Calculated properties

When RbSiF5 (space group Ima2) is calculated with PBE0, the mean atomic volume is 15.0 Å^3/atom. When LiLa3Mn2O9 (space group P-3c1) is calculated with r2SCAN+U, the mean atomic volume is 11.4 Å^3/atom. When tetragonal Ge4 Sn1 Te5 (space group #87) is calculated with r2SCAN+rVV10, the mean atomic volume is 27.3 Å^3/atom. We ran HSEsol on Cs2PbF6 (space group P-62m) and found that its mean atomic volume is 17.1 Å^3/atom. When rhombohedral La2 Ni15 Rh2 (space group #166) is calculated with DFT (r2SCAN), the mean atomic volume is 13.1 Å^3/atom. We ran r2SCAN+rVV10 on trigonal F6 K1 Na1 Se1 (space group #149) and found that its mean atomic volume is 16.6 Å^3/atom. We ran DFT (r2SCAN) on NiAs-type PtBi and found that its mean atomic volume is 23.0 Å^3/atom. Experimentally, it has a volume of 22.13 Å³/atom (diffraction). We ran DFT (r2SCAN) on hexagonal B4 Nb1 Zr1 (space group #191) and found that its mean atomic volume is 9.7 Å^3/atom. We ran DFT (r2SCAN) on BeZrN2 (space group I-42d) and found that its mean atomic volume is 11.4 Å^3/atom. When rhombohedral Br3 Mn1 Na1 (space group #148) is calculated with r2SCAN+U, the mean atomic volume is 27.8 Å^3/atom. We ran HSEsol on cubic Br6 In2 Ti1 (space group #225) and found that its mean atomic volume is 29.2 Å^3/atom. We ran DFT (r2SCAN) on NaTl-type LiZn (space group Fd-3m) and found that its mean atomic volume is 14.2 Å^3/atom. In the lab, it shows a volume of 15.14 Å³/atom (diffraction). When orthorhombic F1 O5 Ti1 Tl1 W1 (space group #46) is calculated with DFT (r2SCAN), the mean atomic volume is 15.4 Å^3/atom. When Mn2CoGa (space group P4122) is calculated with DFT (r2SCAN), the mean atomic volume is 13.1 Å^3/atom. We ran DFT (r2SCAN) on monoclinic Co1 P6 Pd1 (space group #12) and found that its mean atomic volume is 15.6 Å^3/atom. When cubic Ba1 Br6 Cs2 Ra1 (space group #225) is calculated with r2SCAN+rVV10, the mean atomic volume is 50.0 Å^3/atom. We ran DFT (r2SCAN) on orthorhombic Fe1 Na4 O3 (space group #59) and found that its mean atomic volume is 16.5 Å^3/atom. As measured, Fe1 Na4 O3 (Cc) has a volume of 14.99 Å³/atom (diffraction). When Heusler Cu2ZrAl (space group #225) is calculated with DFT (r2SCAN), the mean atomic volume is 14.9 Å^3/atom. When rhombohedral B4 Ge3 O12 (space group #146) is calculated with DFT (PBE), the mean atomic volume is 29.7 Å^3/atom. We ran optB86b-vdW on PdTe2Cl6 (space group P-1) and found that its mean atomic volume is 28.6 Å^3/atom. When cubic Mg3 Pd3 Sn4 (space group #229) is calculated with DFT (r2SCAN), the mean atomic volume is 21.0 Å^3/atom. When orthorhombic Cd2 Pt1 Y1 (space group #63) is calculated with DFT (r2SCAN), the mean atomic volume is 21.7 Å^3/atom. We ran r2SCAN+rVV10 on rhombohedral Cu1 Fe1 Se2 (space group #160) and found that its mean atomic volume is 20.6 Å^3/atom. In experiments on Cu1 Fe1 Se2 (P-42c), the volume is 21.12 Å³/atom (diffraction). We ran r2SCAN+rVV10 on monoclinic O3 Sb2 (space group #12) and found that its mean atomic volume is 17.3 Å^3/atom. Measurements on O3 Sb2 (Fd-3m) find a volume of 17.10 Å³/atom (diffraction).